DFT results

crystal  space group  system  expt.  method  remark  top zone-centre optical mode [1/cm]
LiBaBiTeO6  F-43m  -  -  GGA-PBE  without LO-TO splitting  693
Hg2MgSTe2  Imm2  -  -  MACE-MPA-0 (machine-learned potential)  without LO-TO splitting  269
Cu2ZnSnSe4  I-42m  +1.5% biaxial strain in the (100) plane  unstrained Cu2ZnSnSe4 (I-4): highest zone-centre phonon 236 cm⁻¹ (powder, Raman)  LDA  without LO-TO splitting  238
MgC12  -  2D sheet, fixed CdC12 cell  -  PET-OMat-S (machine-learned potential)  without LO-TO splitting  1543
CuAu-ordered AgInSe2  P-4m2  +3% biaxial strain in the (110) plane  unstrained AgInSe2 (I-42d): highest zone-centre phonon 219 cm⁻¹ (single crystal, polarised far-infrared reflectivity at room temperature)  LDA  without LO-TO splitting  209
B2AsSb  P3m1  ε_biax = -0.8% in the (0001) plane  -  GGA-PBE  without LO-TO splitting  658
Li3In  I4/mmm  -  -  PET-MAD-S 1.6 (machine-learned potential)  without LO-TO splitting  363
BaPbHfZrO6  I-4  -  -  MACE-MPA-0 (machine-learned potential)  without LO-TO splitting  750